DFT results

When LaPdSn (space group Pnma) is calculated with r²SCAN+rVV10, the volume is 24.3 Å3/atom.
We ran r2SCAN on Hf3Sc2Ge4 (space group P21/c) and found that its volume is 19.2 Å3/atom.
We ran r2SCAN on Pd13Se2 (space group P-1) and found that its volume is 15.4 Å3/atom.
In the lab, Y2GeO5 (C2/c) shows a volume of 14.09 Å³/atom (300 K, diffraction). When Y2GeO5 (space group C2/c) is calculated with r2SCAN, the volume is 14.1 Å3/atom.
We ran HSE06 on SnLiI3 (space group Cmc21) and found that its volume is 42.0 Å3/atom.
When Dy2NiPtO6 (space group P21/c) is calculated with r²SCAN+U, the volume is 11.4 Å3/atom.
When Rb5O2F (space group Cmcm) is calculated with r2SCAN, the volume is 31.9 Å3/atom.
In the lab, ZrSiO4 (I41/amd) shows a volume of 10.99 Å³/atom (diffraction). We ran r²SCAN+rVV10 on zircon-type ZrSiO4 and found that its volume is 10.9 Å3/atom.
When Fe2Pt (space group I41/amd) is calculated with r2SCAN, the volume is 13.4 Å3/atom.
When Hf8C5 (space group R-3m) is calculated with r2SCAN, the volume is 15.2 Å3/atom.
We ran r²SCANh on Ga2Mg2Te5 (space group P-3m1) and found that its volume is 30.4 Å3/atom.
We ran r²SCAN+rVV10 on hafnium tritelluride (space group P21/m) and found that its volume is 29.1 Å3/atom.
When GaHg2AgSe2S2 (space group Cm) is calculated with r²SCAN+rVV10, the volume is 24.8 Å3/atom.
When In5CdPm6 (space group Immm) is calculated with r2SCAN, the volume is 28.2 Å3/atom.
When Mg3HfPt4 (space group Pmma) is calculated with r2SCAN, the volume is 16.2 Å3/atom.
Experimentally, CuFe2Ge2 (Pmma) has a volume of 13.39 Å³/atom (diffraction). When CuFe2Ge2 (space group Pmma) is calculated with r2SCAN, the volume is 13.5 Å3/atom.
When Zn2CdMg2Se5 (space group C2) is calculated with r2SCAN, the volume is 25.3 Å3/atom.
Measurements on DyAs (Fm-3m) find a volume of 24.14 Å³/atom (diffraction). We ran r2SCAN on rock-salt dysprosium arsenide and found that its volume is 24.4 Å3/atom.
When Y4Si3Se (space group I4/mmm) is calculated with r2SCAN, the volume is 24.7 Å3/atom.
We ran HSE06+D3 on NbI2Cl2 (space group Immm) and found that its volume is 28.7 Å3/atom.
We ran r2SCAN on Co3Fe4 (space group R-3m) and found that its volume is 11.4 Å3/atom.
When sillenite AlBi12O20 is calculated with r2SCAN, the volume is 15.6 Å3/atom.
When SrP3 (space group C2/m) is calculated with r2SCAN, the volume is 22.4 Å3/atom.
We ran HSE06 on ThCu2K2S4 (space group C2/m) and found that its volume is 23.4 Å3/atom.